ThCr2Si2-type SrPd2Sb2: theory against experiment

Lattice constant c: calculated: GGA-PBEsol 10.89 Å; r²SCAN 11.02 Å | measured: 10.737 Å (high-temperature form, ThCr2Si2 type)
Lattice constant a: calculated: GGA-PBEsol 4.614 Å; r²SCAN 4.649 Å | measured: 4.588 Å (high-temperature form, ThCr2Si2 type)
Band gap: calculated: HSE06 0.00 eV; GGA-PBE 0.00 eV; MS2 0.00 eV; rev-vdW-DF2 0.00 eV; r²SCAN+rVV10 0.00 eV; GGA-PBEsol 0.00 eV; r²SCAN 0.00 eV; revTPSS 0.00 eV; LDA 0.00 eV; HSE06 with spin-orbit coupling 0.00 eV | measured: 0 eV (a metal, no gap)